We ran OFR2 on MgRu2Al3 (P4/mmm) and found that its density of states within about 0.2 eV of the Fermi energy is 0.231 states/eV per atom. When lithium metatitanate (Cmmm) is calculated with WC, the average electron effective mass is 0.87 m₀. We ran PET-MAD-S 1.6 (machine-learned potential) on In2Ga5AlAs8 (P3m1) and found that its G_Hill is 35.37 GPa, its VRH-averaged elastic modulus E is 89.14 GPa, its C11 is 111.9 GPa, its C12 is 41.65 GPa, its C13 is 28.06 GPa and its C33 is 138.0 GPa. We ran PET-MAD-S 1.6 (machine-learned potential) on CaSbO2Cl (P21/m) (+1% (001) biaxial strain) and found that its V/N is 19.4 Å³/atom. We ran DD-r2SCANH on Cs2PdS2 (Immm) and found that its calculated Eg is 2.49 eV. When AgGa3As2Te2 (P-4m2) is calculated with MS2 (remark: doubtful: the gap is so narrow that the bands may be crossed or inverted), the calculated Eg is 0.13 eV. When HfSi5C6 (R3) is calculated with LAK (remark: doubtful: it includes the strain energy of another functional's geometry), the formation enthalpy is -0.21 eV atom⁻¹. We ran DFT (PBEsol) on CdY2Ag (P4/mmm) (+1.2% (001) biaxial strain) and found that its density of states within about 0.2 eV of the Fermi energy is 0.964 states/eV per atom, its mean magnitude of the group velocity on the Fermi surface is 2.909 10⁵ m/s, its elastic strain energy is 1.659 meV atom⁻¹ and its direction-averaged in-plane stress σip (positive for tension) is 1.075 GPa. When indium monotelluride (Fm-3m) is calculated with r2SCAN meta-GGA (remark: without LO-TO splitting), the highest phonon wavenumber at q = 0 (without LO–TO splitting) is 82 1/cm. We ran mBEEF on TaGa2Al3 (P-4m2) and found that its V/N is 16.6 Å³/atom. We ran DFT (PBEsol) on Pb4SiGe3 (P3m1) (-1.5% biaxial strain in the (10-10) plane) and found that its min. optical phonon freq. at Γ (imag. as negative) is 19.54 1/cm. When W2Mo2Te5Se3 (Pm) is calculated with r2SCAN+rVV10, the harmonic mean of the directional hole effective masses is 1.328 m₀, the maximum phonon frequency at Γ (simulation cell) is 322.2 1/cm and the mixing energy relative to WMoSe4 and WMoTe4 in the P-6m2 structure is 20.48 meV atom⁻¹. We ran r2SCAN+D3(BJ) on indium niobate (Pnc2) (+2.4% (001) biaxial strain) (remark: without LO-TO splitting) and found that its highest phonon wavenumber at q = 0 (without LO–TO splitting) is 821 1/cm. Measurements on unstrained InNbO4 (P2/c) find a highest zone-centre phonon of 817 cm⁻¹ (powder, Raman spectroscopy). When Sc2Au4ZnGa (P4/mmm) is calculated with r2SCAN meta-GGA, the density of states within about 0.2 eV of the Fermi energy is 0.454 states/eV per atom. When Al3P2As (Imm2) is calculated with PET-MAD-S 1.6 (machine-learned potential), the min. optical phonon freq. at Γ (imag. as negative) is 116.5 1/cm. When NbCuCo4 (F-43m) is calculated with HSE06 hybrid DFT, the V/N is 12.7 Å³/atom. When MoCr7 (I4/mmm) is calculated with DFT (PBEsol) (remark: without LO-TO splitting), the highest phonon wavenumber at q = 0 (without LO–TO splitting) is 325 1/cm. We ran DFT (PBEsol) on Ca3Hf2ZrBi6 (C2/m) and found that its density of states within about 0.4 eV of the Fermi energy is 0.313 states/eV per atom, its maximum phonon frequency at Γ (simulation cell) is 182.6 1/cm and its mixing energy relative to CaZrBi2 and CaHfBi2 in the R-3m structure is -0.108 meV atom⁻¹. We ran r2SCAN meta-GGA on 2H-YCuO2 (P63/mmc) (under uniaxial strain of +1.6% in the [0001] direction) (remark: doubtful: two programs disagree under PBEsol) and found that its birefringence n∥ − n⊥ relative to the optic axis is -0.143. When Cu2Ga2S3Se (Cm) is calculated with r2SCAN+rVV10, the volumetric mass density is 4.986 g/cm³, the mean NN distance is 2.282 angstrom, the a-axis length is 11.85 angstrom, the lattice parameter b is 3.721 angstrom, the lattice parameter c is 6.702 angstrom and the lattice parameter β (conventional cell) is 95.39 degrees. We ran r2SCAN meta-GGA on iron telluride (P63/mmc) and found that its V/N is 20.0 Å³/atom. As measured, FeTe (P63/mmc) has a volume of 17.67 Å³/atom (diffraction). When Sc4IrPd3 (P4/mmm) is calculated with r2SCAN+SOC (remark: doubtful), the density of states within about 0.2 eV of the Fermi energy is 0.504 states/eV per atom. We ran rev-vdW-DF2 on K2NiF4-type dicalcium silicate (I4/mmm) (remark: without LO-TO splitting) and found that its highest phonon wavenumber at q = 0 (without LO–TO splitting) is 737 1/cm. When GdMnFeSi2 (I-4m2) is calculated with DFT (PBEsol), the a-axis length is 3.859 angstrom, the lattice parameter c is 10.07 angstrom, the volumetric mass density is 7.177 g/cm³, the mean NN distance is 2.448 angstrom and the mean bond length at the Gd site for 16-fold coordination is 3.087 angstrom. We ran r2SCAN meta-GGA on SrMg2InGe (I4mm) and found that its volumetric mass density is 4.217 g/cm³, its mean NN distance is 2.889 angstrom, its a-axis length is 4.577 angstrom, its lattice parameter c is 12.17 angstrom and its average of the 5 shortest interatomic distances from the Ge site is 2.763 angstrom. We ran revM06 on Sr2Mg2SiGe (Pmc21) (remark: doubtful: it includes the strain energy of another functional's geometry) and found that its mixing energy relative to SrMgSi and SrMgGe in the Pnma structure is 0.068 meV atom⁻¹. When Li2CdSnTe4 (I-42m) is calculated with r2SCAN meta-GGA, the min. optical phonon freq. at Γ (imag. as negative) is 41.47 1/cm. When gamma-cesium tin bromide is calculated with HSE06 hybrid DFT, the calculated Eg is 3.18 eV. We ran DFT (PBEsol) on IrPt3 (I4/mmm) and found that its basal-plane ρe-ph at 300 K is 11.24 μΩ-cm, its phonon-induced electrical resistivity in the c direction at 300 K is 17.18 μΩ-cm, its λ is 0.596 and its electronic mean free path ℓ at 300 K is 4.354 nm. We ran AM05 on skutterudite cobalt triantimonide and found that its calculated smallest valence-to-conduction band gap at the same k-point is 0.262 eV. As measured, CoSb3 (Im-3) has a band gap of 0.04 eV (from Shubnikov-de Haas data, p-type). We ran DFT (PBEsol) on ferroelectric sodium nitrite (at 10 gigapascals) and found that its a-axis length is 3.070 angstrom, its lattice parameter b is 5.320 angstrom, its lattice parameter c is 5.181 angstrom, its volumetric mass density is 2.707 g/cm³, its mean NN distance is 1.515 angstrom and its distance from oxygen to the closest atom in its first coordination shell is 1.261 angstrom. Experiment gives NaNO2 (Imm2) a = 3.665, b = 5.358, c = 5.67 Å (diffraction, on the paper's own axes). Experiment gives NaNO2 (Imm2) at ambient pressure a density of 2.17 g/cm³ (293 K, from specific gravity). We ran MACE-MPA-0 (machine-learned potential) on ordered Sn0.375Si0.125Ge0.5 (Amm2) ((100) in-plane biaxial strain of +1%, no out-of-plane cell relaxation) and found that its min. optical phonon freq. at Γ (imag. as negative) is 43.88 1/cm.